First-principles data

DFT-HSE06 gives chalcopyrite silver gallium telluride a volume per atom of 30.8 A^3/atom. Experiment gives it a volume of 29.51 Å³/atom (diffraction).

HSE03 gives Sc2W2BC2 [P1] (+1.6% (001) biaxial strain) a theoretical band gap E_g of 0.00 eV.

PET-OMat-S (machine-learned potential) gives Be2GeSiAs4 [I-4] a bulk modulus K of 72 GPa.

SCAN+rVV10 gives Ga2Br3I3 [P-6] (at p = 3 GPa) a volume per atom of 31.3 A^3/atom.

DFT-r2SCAN gives BaSr5O6 [C2/m] a theoretical band gap E_g of 3.42 eV.

rev-vdW-DF2 gives HfV2Se6 [C2/m] a theoretical band gap E_g of 0.00 eV.

PET-OMAD-S (machine-learned potential) predicts that Zr3Ti3C2N4 [Pmm2] has a lowest zone-centre optic mode frequency (negative when imaginary) of 131.7 1/cm.

WC gives Ti2Cu3 [I4/mmm] a density of states N(E) averaged over approximately E_F ± 0.2 eV of 0.921 states/eV per atom, an electron spin polarization in an energy window around E_F of -1.80 % and a maximum spin magnetic moment on a single atom of 0.242 Bohr magnetons.

B3PW91 gives Ca2Si3O8 [C2/m] (+0.5% biaxial strain in the (001) plane) a photon energy at which the absorption coefficient reaches 10 μm⁻¹ of 8.095 eV, a 589 nm reflectivity of 6.705 %, an index of refraction at 589 nm of 1.699, an imaginary part of the refractive index at 589 nm of 0.000, an index of refraction at 193 nm of 1.861 and an imaginary part of the refractive index at 193 nm of 0.000.

optB88-vdW predicts that ZrTaSTe3 [P3m1] (+3% biaxial strain in the (0001) plane) has a density of states N(E) averaged over approximately E_F ± 0.2 eV of 0.726 states/eV per atom, a strain energy of 14.69 meV/atom and an avg. in-plane stress (+ = tension) of 2.887 GPa.

DFT-r2SCAN predicts that Tl3SeO4F [I4/mcm] (remark: doubtful) has a CBM effective mass of 0.52 m_e.

SCAN+rVV10 gives AlPt [P4/mmm] a density of states N(E) averaged over approximately E_F ± 0.2 eV of 0.312 states/eV per atom and a mean Fermi speed of 10.56 10⁵ m/s.

DFT-PBEsol predicts that U4Te3O4 [I4/mmm] (remark: doubtful) has a density of states N(E) averaged over approximately E_F ± 0.4 eV of 1.761 states/eV per atom and an electron spin polarization in an energy window around E_F of 93.74 %.

mBEEF gives Sc8TeSe3 [I4mm] a density of states N(E) averaged over approximately E_F ± 0.4 eV of 0.709 states/eV per atom.

r2SCAN+rVV10 predicts that Co2Pt5Ni5 [C2/m] has a density of states N(E) averaged over approximately E_F ± 0.4 eV of 0.960 states/eV per atom, an electron spin polarization in an energy window around E_F of -61.94 % and a maximum spin magnetic moment on a single atom of 2.156 Bohr magnetons.

DFT-HSE06 predicts that perovskite lutetium nickelate [Pnma] (+6.75% shear, axes [010] and [100]) has a theoretical band gap E_g of 0.00 eV.

PET-OMat-S (machine-learned potential) predicts that La2YIn3S6 [C2/m] (+1.5% (010) biaxial strain) has a volume per atom of 28.7 A^3/atom.

DFT-r2SCAN gives Y2AgGe6 [Amm2] (fixed Y2CuGe6 cell) a mean nearest-neighbour distance of 2.550 Å and an average Ag-site bond length (5 nearest neighbors) of 2.491 Å.

DFT-PBEsol predicts that La2CuAu3In4 [P-4m2] has a volume per atom of 22.9 A^3/atom.

rSCAN gives A15 trimolybdenum silicide (uniaxially strained by -3% along [001]) (remark: doubtful) a density of states N(E) averaged over approximately E_F ± 0.2 eV of 0.470 states/eV per atom.

DFT-r2SCAN gives Rh3GaC [Pm-3m] a longitudinal wave velocity of the polycrystalline aggregate of 5.881 km/s, a transverse elastic wave velocity in the polycrystal of 2.846 km/s and a Debye temperature Θ_D from the average sound velocity of 405.7 K.

rev-vdW-DF2 predicts that Zr4SnS10 [C2/m] has an orientationally averaged effective hole mass (harmonic average) of 0.688 m_e.

DFT (LDA) predicts that niobium gallium carbide MAX phase (ε = +1% along [0001], all other strain components zero) has a density of states N(E) averaged over approximately E_F ± 0.2 eV of 0.441 states/eV per atom.

AM05 predicts that CuCAsS [R3m] has a volume per atom of 20.2 A^3/atom.